Computed values

When the (010) surface plane of Mg5ZnO6 in Cmmm (film thickness 6.3 Å) is calculated with LAK (remark: doubtful: it includes the strain energy of another functional's geometry), the surface energy is 1.0 J/m².
Experimentally, Ti (P63/mmc) has a volume of 17.64 Å³/atom (diffraction). When Ti in P6/mmm is calculated with MACE-MPA-0 (machine-learned potential), the volume is 17 Å³ per atom.
When an iodine-on-selenium substitution (site 1 of 2) in 4Hb-TaSe2 in P6_3/mmc (1 out of 24) is calculated with PBE+D3(BJ), the lattice constant a is 3.447 Å, the lattice constant c is 24.75 Å, the mean distance from the doped site to its 3 nearest neighbours is 2.884 Å and the change in volume per atom is 1.772 %.
We ran DFT (PBE) on ordered CuIn0.5Ga0.5O2 in P-3m1 and found that its bulk modulus is 130 GPa.
We ran optB88-vdW on a neutral nitrogen vacancy in MoN in P6_3/mmc ((0001)-oriented, in-plane biaxial strain of -0.8%, supercell size 32 atoms) and found that its density of states within about 0.4 eV of the Fermi level is 0.416 states/eV per atom.
We ran DFT (PBE) on a (11-20) surface slab of SrLa (ca. 8 Å thick) and found that its calculated band gap is 0.0 eV.
We ran DFT (PBEsol) on the (100) surface plane of NbP2 in C2/m (film thickness 11.6 Å) and found that its surface energy is 2.4 J/m².
When MoReS2Te2 in Imm2 is calculated with r2SCAN meta-GGA, the lattice constant a is 7.035 Å, the lattice constant b is 7.355 Å and the lattice constant c is 10.29 Å.
We ran DFT (PBEsol) on ordered Mg0.5Cd0.5ScV in Cmmm and found that its formation energy is 0.1 eV per atom.
When Sn2Si3C2Ge3 in P1 is calculated with DFT (PBE), the density of states within about 0.4 eV of the Fermi level is 0.127 states/eV per atom.
When a lead-on-indium substitution (site 1 of 5) in In5AlAs6 in P3m1 (1 out of 15) is calculated with DFT-LDA, the substitution energy is 1.2 eV.
In the lab, Ta (Im-3m) shows a Poisson's ratio of 0.34 (bcc, 298 K), a longitudinal speed of sound of 4.15 km/s (ultrasonic), a transverse speed of sound of 2036 m/s (293 K) and a Debye temperature of 245 K (bcc, 298 K). When α-Ta is calculated with r2SCAN meta-GGA, the Poisson's ratio (Hill average) is 0.351, the longitudinal speed of sound in a polycrystal is 4.200 km/s, the transverse speed of sound in a polycrystal is 2.015 km/s and the elastic Debye temperature is 256.8 K.
We ran PBE0@PBE on Ba2SrZr3O9 in P-3m1 and found that its calculated band gap is 5.7 eV.
We ran HSE06 hybrid DFT on the (11-20) surface plane of ordered AlP0.75As0.25 in R3m (film thickness 9.8 Å) and found that its calculated band gap is 1.6 eV.
In experiments on CaSnO3 (R-3), the band gap is 4.4 eV (powder, optical absorption). We ran HSE06@PBE on CaSnO3 in R-3 and found that its calculated band gap is 4.7 eV.
We ran DFT (PBEsol) on the (100) surface plane of CaCO in I4mm (film thickness 5.4 Å) and found that its density of states within about 0.2 eV of the Fermi level is 0.678 states/eV per atom.
We ran r2SCAN+D3(BJ) on a 2D sheet of Sb2Te3 in R-3m (3 monolayers) and found that its hole mass (harmonic mean over directions) is 0.120 m_e.
When a nitrogen-on-oxygen substitution in Li2PdO2 in Immm (1 out of 18) is calculated with DFT (PBE), the net spin moment of the cell is 1 μB and the largest spin moment on one atom is 0.368 μB.
We ran r2SCAN meta-GGA on the (100) surface plane of ordered Zr0.5Ti0.5O2 in Pmn2_1 (film thickness 3.9 Å) and found that its surface energy is 0.5 J/m².
As measured, Ga0.75Al0.25As (alloy, F-43m) has a band gap of 1.81 eV (film, 300 K, direct, reflectivity). When Ga3AlAs4 in Cm is calculated with AM05, the calculated band gap is 0.5 eV.
We ran DFT (PBEsol) on the (110) surface plane of cubic K2SiF6 in Fm-3m (film thickness 11.4 Å) and found that its electron affinity is 1.3 eV.
When AgCuIn4 in I422 is calculated with DFT (PBEsol), the lattice constant a is 6.774 Å and the lattice constant c is 5.347 Å.
We ran HSE06 hybrid DFT on a 2D sheet of MoSTe in R3m (2 monolayers) and found that its calculated band gap is 0.3 eV.
When Cs3TaO8 in I-42m is calculated with r2SCAN meta-GGA, the volume is 19 Å³ per atom.
We ran PBE+D3(BJ) on a tin-on-bismuth substitution (6-fold site) in laitakarite (Bi4Se3) (1 out of 16) and found that its lattice constant a is 4.233 Å, its lattice constant c is 40.13 Å, its mean distance from the doped site to its 6 nearest neighbours is 2.988 Å and its change in volume per atom is -0.489 %.
When the (11-20) surface plane of LaYO3 in P3m1 (film thickness 5.7 Å) is calculated with DFT (PBEsol), the ionization potential is 3.9 eV.
We ran PET-OMAD-S (machine-learned potential) on ordered Hg0.5Zn0.5Te in R3m and found that its formation energy is -0.2 eV per atom.
We ran DFT (PBE) on the (010) surface plane of PtNi2 in P2_1/m (film thickness 5.3 Å) and found that its work function is 4.8 eV.
We ran WC on Mo5B6 in Cmmm and found that its density of states within about 0.4 eV of the Fermi level is 0.406 states/eV per atom.
We ran DFT (PBEsol) on a neutral copper antisite on the sulfur site (next to 3 Cu) in Na2CuTiS4 in P-6m2 (vs. pure elements, 32 atoms/cell) and found that its formation energy is 3.0 eV.
When a 2D sheet of PdNb2S6 in C2/m (thickness 1 layer) is calculated with vdW-DF-cx, the density of states within about 0.2 eV of the Fermi level is 0.160 states/eV per atom.
When the (100) surface of rutile GeO2 in P42/mnm (13.3 Å film) is calculated with DFT (PBEsol), the mean distance to the nearest neighbour is 1.872 Å, the distance between the film's outermost nuclei is 13.07 Å and the shortest distance between two atoms is 1.833 Å.